Computed values

Compound & Space group & System & Theory & Remark & Result & measured \\
\hline
orthorhombic BaCaIr$_{2}$Ge$_{6}$ & Amm2 & at 9 GPa & r2SCAN & without LO-TO splitting & maximum zone-center phonon frequency (no LO-TO splitting) 279 cm^-1 & - \\
CuRh4Ti5 & P4/mmm & - & r²SCAN+rVV10 & - & heat of formation -0.65 eV per atom & - \\
cubic PdAg$_{7}$ & Fm$\bar{3}$m & - & LDA & - & heat of formation -0.03 eV per atom & - \\
cubic Li$_{4}$Cl$_{3}$Br & Pm$\bar{3}$m & - & r2SCAN & - & cell parameter a 5.215 Å; ρ$_{calc}$ 2.506 g/cm³; average nearest-neighbor distance 2.607 Å; avg. distance from Li to its 6 NNs 2.607 Å & - \\
tetragonal KCsAl$_{2}$Si$_{2}$ & P4mm & - & r²SCAN+rVV10 & - & density of electronic states g(E) within roughly 0.2 eV on either side of the Fermi level 0.104 states/eV per atom & - \\
Mg2Sb3As & C2 & - & HSE12s & - & mean atomic volume 29.1 A^3/atom & - \\
rhombohedral Cd$_{8}$S$_{6}$SeTe & R3m & -1% uniaxial strain along [0001] & r2SCAN & - & calculated smallest direct gap 0.168 eV & - \\
Pb3STe2 & I4/mmm & - & DD-r²SCANH+SOC & doubtful: the gap is so narrow that the bands may be crossed or inverted & calculated VBM–CBM gap 0.04 eV & - \\
tetragonal SrCr$_{2}$C$_{2}$ & I4/mmm & - & PBEsol & - & bulk modulus K 92 GPa & - \\
K2MgCdP2 & P-4m2 & on the lattice of K2MgCdAs2 & WC & - & calculated smallest direct gap 0.805 eV & - \\
W2GeC & P63/mmc & - & HSE03 & - & lowest zone-centre optic mode frequency (negative when imaginary) 56.23 cm^-1 & - \\
hcp Co & P63/mmc & - & PET-OMat-S (machine-learned potential) & without LO-TO splitting & maximum zone-center phonon frequency (no LO-TO splitting) 264 cm^-1 & - \\
Hg2Zn2STe2Se & Pm & - & Stillinger-Weber (force field) & - & mean atomic volume 27.2 A^3/atom & - \\
Li2ZnGeSe4 & I-42m & - & r2SCAN & - & mean atomic volume 23.0 A^3/atom & Li2ZnGeSe4 (Pc): volume 23.15 Å³/atom (296 K, diffraction) \\
Ni3Sn-type Ti$_{3}$In & - & - & PBEsol & - & density of electronic states g(E) within roughly 0.4 eV on either side of the Fermi level 1.241 states/eV per atom & - \\
ilmenite-type ZnTiO3 & R-3 & +2.4% biaxial strain in the (0001) plane & LDA+U & - & energy relative to the unstrained structure 15.18 meV per atom; average in-plane stress (tensile positive) 9.858 GPa & - \\